Crystal	Space group	System	Theory	Remark	Result	experiment
CaCdO2	Pnma, no. 62	(011) surface plane	r²SCAN	perhaps lowered by a distortion	surface energy γ 1.07 J/m2	-
Ca2CdN2	I4/mmm, no. 139	-	optB86b-vdW	-	computed band gap 0.00 eV	-
MnNi7As2	I4/mmm, no. 139	(001) surface plane	r²SCAN	-	surface energy γ 1.41 J/m2	-
ZnBeSi2N4	Pc, no. 7	(110) surface plane	r²SCAN	may be polar	surface energy γ 2.18 J/m2	-
Tl3VSe4	I-43m, no. 217	-	G0W0@r2SCAN (with r2SCAN's spin-orbit coupling added)	-	smallest direct bandgap in single-shot GW (G₀W₀) with spin–orbit effects 2.46 eV; computed difference between the direct and fundamental band gaps (G0W0+SOC) 0.08 eV	-
CuGeSbSe	R3m	(0001) surface	the study of adsorption in BEEF-vdW (on RPBE's structures)	-	BEEF-vdW ensemble standard deviation of the COOH adsorption energy 0.22 eV; spread of the binding energy difference between adsorbed COOH and HCOO across the BEEF-vdW ensemble 0.11 eV; BEEF-vdW ensemble standard deviation of the HCOO adsorption energy 0.26 eV	-
V3Si2O8	P21/c	-	HSE06	-	net spin moment 0.00 μ_B/atom	-
Cr2Rh3	I4/mmm, no. 139	-	r²SCAN	-	computed band gap 0.00 eV	-
RuCd3Zn4Sn8Sb16	I-4, no. 82	-	r2SCAN+rVV10	-	cell volume per atom 32.2 Å3/atom	-
K3Au4	Immm	(010) surface, slab: large	r²SCAN	-	H adsorption energy (r2SCAN) 0.19 eV; E_ads of OOH (r2SCAN) 3.229 eV; r2SCAN adsorption energy of H relative to that of OOH -3.04 eV	-
Cu48AlSn15	Fmm2	-	r2SCAN, from the elastic constants	-	vL (polycrystal) 4.55 km s⁻¹; vt (polycrystal) 2.28 km s⁻¹; Debye temperature (TD) derived from the elastic tensor 315 K	-
Pd15InB8	Cm, no. 8	dilute In impurity	r²SCAN	-	solution energy E_sol of the solute 1.11 eV; enthalpy of solution of the dopant at saturation 2.25 eV; impurity relaxation volume Ω_rel 6.6 Å^3; binding energy of the impurity-vacancy pair 1.18 eV	-
Pb2ZrSe4	Pbam	-	r2SCAN+rVV10	-	E_form -1.01 eV per atom	-
KBaPrWO6	F-43m	-	r²SCAN	-	E_form -2.89 eV per atom	-
TbPdGa2	Cmcm, no. 63	(010) surface plane	r²SCAN	-	surface energy γ 1.21 J/m2	-
Pd5PtSi	P4/mmm, no. 123	(111) surface plane	r²SCAN	-	surface energy γ 1.66 J/m2	-
MgInGaO4	P4122, no. 91	(110) surface plane	r²SCAN	-	surface energy γ 1.30 J/m2	-
T′-La2CuO4	I4/mmm	-	r2SCAN+rVV10	-	cell volume per atom 14.2 Å3/atom	La2CuO4 (Cmce): volume = 13.58 Å³/atom (diffraction)
NaGeTe2	P-1, no. 2	(100) surface plane	r2SCAN+rVV10	may be polar	surface energy γ 0.28 J/m2	-
PtZnGa	P42/mmc, no. 131	neutral Zn vacancy, Zn-rich	r²SCAN	-	ΔEf 1.51 eV	-
ordered Hg0.75Zn0.25Te	I-42m, no. 121	-	r2SCAN+rVV10	-	K0 45 GPa	-
CeTmRu	Pnma, no. 62	(001) surface plane	r²SCAN	-	surface energy γ 1.11 J/m2	-
ThPb3	Pm-3m	(221) surface	r²SCAN	-	workfunction 3.73 eV	-
NiAs-type MgTe	P63/mmc, no. 194	(20-23) surface plane	r2SCAN+rVV10	-	surface energy γ 0.56 J/m2	-
MgZrO3	R-3, no. 148	-	HSE06	-	computed direct gap Eg^dir 6.24 eV; computed Eg (with SOC) 6.22 eV	-
Ca3TiO5	I4/mcm, no. 140	-	HSE06	-	computed band gap 4.43 eV	-
KU2O6	Fm-3m, no. 225	-	HSE06	-	computed band gap 2.99 eV	-
AgAlSeS	Cc	(11-1) surface	r2SCAN+rVV10	-	surface energy γ 0.61 J/m2	-
LiCa7V8O16	C2/m, no. 12	-	HSE06	-	ρ 4.39 g/cm³; signed distance to the hull of all other phases (positive above) 22 meV per atom	-
K2Ca2Si2O7	P-31m, no. 162	-	r2SCAN+rVV10	-	cell volume per atom 13.3 Å3/atom	-
Ag16Hg8PtGe7O32	P1	-	HSE06	-	computed direct gap Eg^dir 1.22 eV	-
Rb2Al2Sb2O7	P-3m1, no. 164	-	r2SCAN+rVV10	-	E_form -2.37 eV per atom	-